PdRu<sub>3</sub>SiGe<sub>3</sub> in #6 by SevenNet-0 (machine-learned potential) → min. optical phonon freq. at Γ (imag. as negative) 52.67 1/cm
Fe3Pt2Ni3 in P4mm by EAM (force field) → min. optical phonon freq. at Γ (imag. as negative) 92.06 1/cm
Cs<sub>2</sub>MoNaF<sub>6</sub> in #225, -1.2% isotropic strain within the (111) plane by PBE → min. optical phonon freq. at Γ (imag. as negative) 67.37 1/cm
PtPdSi in #216, under uniaxial strain of +3% in the [001] direction by rev-vdW-DF2 (remark: doubtful: differences from other cells or methods may come from unequal k-meshes, smearings or other settings) → min. optical phonon freq. at Γ (imag. as negative) 155.8 1/cm
Pb2GeSn in R3m by PET-MAD-S 1.6 (machine-learned potential) → min. optical phonon freq. at Γ (imag. as negative) 27.08 1/cm
HgZn<sub>2</sub>S<sub>2</sub>Se in #156 by PBEsol → min. optical phonon freq. at Γ (imag. as negative) 32.59 1/cm
CuAu-ordered InGaP2 in P-4m2 by vdW-DF2 → min. optical phonon freq. at Γ (imag. as negative) 76.10 1/cm
skutterudite NiSb<sub>3</sub>, at the lattice parameters of RhSb<sub>3</sub> by PET-OMat-S (machine-learned potential) → min. optical phonon freq. at Γ (imag. as negative) 58.29 1/cm
wurtzite aluminum monophosphide, -2.4% isotropic strain within the (11-20) plane by MACE-MPA-0+D3(BJ) (machine-learned potential) → min. optical phonon freq. at Γ (imag. as negative) 97.36 1/cm
Cd2SeS in P-4m2, -1% uniaxial strain along [100] by Stillinger-Weber (force field) → min. optical phonon freq. at Γ (imag. as negative) 117.8 1/cm
SnS2, sheet, +3% biaxial strain in its plane by PBE+D3(BJ) → min. optical phonon freq. at Γ (imag. as negative) 189.6 1/cm
Co<sub>2</sub>NiSi<sub>6</sub> in #139, under uniaxial strain of -2% in the [100] direction by MACE-MPA-0 (machine-learned potential) → min. optical phonon freq. at Γ (imag. as negative) 137.9 1/cm
In<sub>2</sub>SeS in #160, under uniaxial strain of -0.75% in the [0001] direction by PBE+D3(BJ) → min. optical phonon freq. at Γ (imag. as negative) 41.73 1/cm
Mo<sub>2</sub>WN<sub>3</sub> in #187 by PET-OMat-S (machine-learned potential) → min. optical phonon freq. at Γ (imag. as negative) 77.17 1/cm
CaCdGeP<sub>2</sub> in #186, under uniaxial strain of +2% in the [11-20] direction by SevenNet-l3i5 (machine-learned potential) → min. optical phonon freq. at Γ (imag. as negative) 21.51 1/cm
InGa3S4 in P3m1 by LDA → min. optical phonon freq. at Γ (imag. as negative) 20.64 1/cm
InAlPAs in #25, at the lattice parameters of InGaPAs by PET-OMat-S (machine-learned potential) → min. optical phonon freq. at Γ (imag. as negative) 79.90 1/cm
Ge<sub>2</sub>SSe in #31 by rev-vdW-DF2 → min. optical phonon freq. at Γ (imag. as negative) 34.96 1/cm
Co<sub>2</sub>PF in #166 by PET-OMAD-S (machine-learned potential) → min. optical phonon freq. at Γ (imag. as negative) -59.09 1/cm
KAlSiO<sub>4</sub> in #159, -2% isotropic strain within the (0001) plane by PBEsol → min. optical phonon freq. at Γ (imag. as negative) 31.27 1/cm, mean high-frequency relative permittivity 2.514, mean long-wavelength refractive index 1.586, Δn (n<sub>e</sub> − n<sub>o</sub>) 0.004 [observed: unstrained KAlSiO4 (kaliophilite): refractive index = 1.532 (at 589 nm); unstrained KAlSiO4 (kalsilite, P63): size of the birefringence = 0.005 (at 589 nm)]
lithium iodide (LiI) in #186, -0.75% isotropic strain within the (0001) plane by PBEsol → min. optical phonon freq. at Γ (imag. as negative) 28.11 1/cm, mean high-frequency relative permittivity 3.300, mean long-wavelength refractive index 1.817, Δn (n<sub>e</sub> − n<sub>o</sub>) 0.008 [observed: unstrained LiI (Fm-3m): electronic permittivity = 3.8 (tabulated), refractive index = 1.955 (at 589.3 nm)]
Au<sub>2</sub>PdIn in #123, -3% isotropic strain within the (001) plane by PET-MAD-S 1.6 (machine-learned potential) → min. optical phonon freq. at Γ (imag. as negative) 55.28 1/cm
Cs2SnI6 in Fm-3m, -2% uniaxial strain along [001] by PET-OMAD-S (machine-learned potential) → min. optical phonon freq. at Γ (imag. as negative) 10.24 1/cm
ScInGa<sub>2</sub>O<sub>6</sub> in #146 by SevenNet-0+D3(BJ) (machine-learned potential) → min. optical phonon freq. at Γ (imag. as negative) 145.1 1/cm
HgZnSSe in #156, +1.6% isotropic strain within the (0001) plane by Stillinger-Weber (force field) → min. optical phonon freq. at Γ (imag. as negative) 39.23 1/cm
WGeSi in #107, under 12 GPa by PBEsol → min. optical phonon freq. at Γ (imag. as negative) 206.7 1/cm
rubidium fluoride (RbF) in #194 by PET-MAD-S 1.6 (machine-learned potential) → min. optical phonon freq. at Γ (imag. as negative) 63.55 1/cm
titanium monosulphide (TiS) in #194, +2.25% (0001) biaxial strain, out-of-plane dimension fixed by PET-OMAD-S (machine-learned potential) → min. optical phonon freq. at Γ (imag. as negative) 222.8 1/cm
K<sub>4</sub>ZnP<sub>2</sub> in #166 by PBE → min. optical phonon freq. at Γ (imag. as negative) 52.36 1/cm
HfSi<sub>5</sub>N<sub>8</sub> in #6 by PET-MAD-S 1.6 (machine-learned potential) → min. optical phonon freq. at Γ (imag. as negative) 61.76 1/cm
InLiS in C2/m by MACE-MPA-0 (machine-learned potential) → min. optical phonon freq. at Γ (imag. as negative) -160.8 1/cm
ZnCdAl in P4mm by SevenNet-0 (machine-learned potential) → min. optical phonon freq. at Γ (imag. as negative) 39.84 1/cm